Calculated properties

1. TaVSe₅ [Pm, no. 6], 6 GPa: DFT (LDA) calculated band gap Eg 0.00 eV
2. SiTa [I4̄m2, no. 119]: RPBE calculated band gap Eg 0.00 eV
3. wurtzite MgO: PBE0 calculated band gap Eg 5.72 eV [measured: MgO (Fm-3m): band gap = 7.83 eV]
4. SnSi₁₁ [Pmm2, no. 25], keeping the GeSi₁₁ lattice: hybrid DFT (HSE06) (remark: doubtful: the step to a band edge, which was taken from another method's bands, may not hold here) calculated band gap Eg 0.71 eV
5. W2Mo [Fmmm], +1.5% uniaxial strain along [010]: SCAN calculated band gap Eg 0.00 eV
6. LiCuAl₂ [Fm3̄m, no. 225]: DFT (r2SCAN) calculated band gap Eg 0.00 eV
7. Zr₂TaCo₂Si₃ [Cmc2₁, no. 36], -0.8% biaxial strain parallel to (001): DFT-PBEsol calculated band gap Eg 0.00 eV
8. AgAu₅AlSn [R3m, no. 160], keeping the AgCu₅AlSn lattice: PBE+D3(BJ) calculated band gap Eg 0.00 eV
9. ferroelectric NaNO₂, -1.6% uniaxial strain parallel to [001]: BLYP+D3(BJ) calculated band gap Eg 2.32 eV [measured: unstrained NaNO2 (Imm2): optical gap = 3.14 eV (293 K)]
10. Pb2GaSbO6 [P4/mmm], -1% biaxial strain in the (100) plane: DFT-PBE calculated band gap Eg 0.51 eV
11. PbSiCSn [R3m, no. 160], keeping the GeSiCSn lattice: DFT (r2SCAN) calculated band gap Eg 0.00 eV
12. VMoP₂ [P3m1, no. 156]: DFT-PBE calculated band gap Eg 0.00 eV
13. argutite (GeO₂), +0.5% biaxial strain parallel to (001): LDA (VWN) calculated band gap Eg 1.07 eV [measured: unstrained GeO2 (rutile, P42/mnm): band gap = 4.68 eV (10 K, optical absorption)]
14. CsCl-type BeNi: DFT-PBE calculated band gap Eg 0.00 eV
15. TeSnO₄ [Cmmm, no. 65]: PBE0@PBE calculated band gap Eg 2.11 eV
16. La₂MnVO₆ [Fm3̄m, no. 225]: DFT-PBE (remark: not the ground state) calculated band gap Eg 0.00 eV
17. ordered Ge₀.₂Si₀.₈ [R3̄m, no. 166], -1.5% biaxial strain parallel to (0001): hybrid DFT (HSE06) calculated band gap Eg 1.04 eV [measured: Ge0.2Si0.8 (alloy, amorphous): optical gap = 1.62 eV (film, hydrogenated (a-Si1-xGex:H), glow discharge)]
18. Rb2Ge2Cl3I3 [Pmmm], on the lattice of Rb2Sn2Cl3I3: HSE06@PBE calculated band gap Eg 1.40 eV
19. Ca₃Zr₂O₇ [I4/mmm, no. 139], keeping the Sr₃Zr₂O₇ lattice: SCAN calculated band gap Eg 3.68 eV
20. guanajuatite (Bi₂Se₃): HSE06@PBE calculated band gap Eg 1.37 eV [measured: Bi2Se3 (rhombohedral tetradymite, R-3m): band gap = 0.22 eV (10 K, luminescence)]
21. monoclinic LiBO₂, -1.5% uniaxial strain parallel to [001]: HSE06@PBE calculated band gap Eg 7.58 eV [measured: unstrained LiBO2 (P21/c): optical gap = 7.56 eV (vacuum-UV transmission cutoff)]
22. zinc blende Sn₀.₅Ge₀.₅, +2.25% [110]/[001] shear strain: optB88-vdW calculated band gap Eg 0.00 eV
23. 6H-SiC [P6₃mc, no. 186]: hybrid DFT (HSE06) calculated band gap Eg 2.95 eV [measured: band gap = 3.02 eV (6-layer polytype, an indirect gap, less the exciton's binding energy, at 4.2 K, by photoluminescence)]
24. NaHgAsS₃ [Cc, no. 9]: r2SCAN+rVV10 calculated band gap Eg 1.92 eV
25. Hf₂VCN₂ [Immm, no. 71], +2.4% biaxial strain parallel to (001): DFT-PBE (remark: doubtful) calculated band gap Eg 0.00 eV
26. AgBi2S3Br [P21/m], -1.2% uniaxial strain along [100]: DFT (LDA) calculated band gap Eg 0.38 eV
27. Mo2SSe3 [P-6m2]: PBE+D3(BJ) calculated band gap Eg 0.39 eV
28. chalcopyrite AgGaS2 [I-42d], -1% biaxial strain in the (001) plane: HSE06@PBE calculated band gap Eg 2.14 eV [measured: unstrained AgGaS2 (I-42d): band gap = 2.73 eV]
29. Ca₂CdGe [Fmmm, no. 69], +1% uniaxial strain parallel to [001]: revPBE calculated band gap Eg 0.00 eV
30. TaNbN [P4/nmm, no. 129], -1% biaxial strain parallel to (110): DFT-PBEsol calculated band gap Eg 0.00 eV
31. In₃TeSeS [Cm, no. 8]: HSE06@PBE calculated band gap Eg 1.11 eV
32. Zn₃S₂Se [P3m1, no. 156], under biaxial strain of +2.4% in the (112̄0) plane, other dimensions fixed: PBE+D3(BJ) calculated band gap Eg 1.21 eV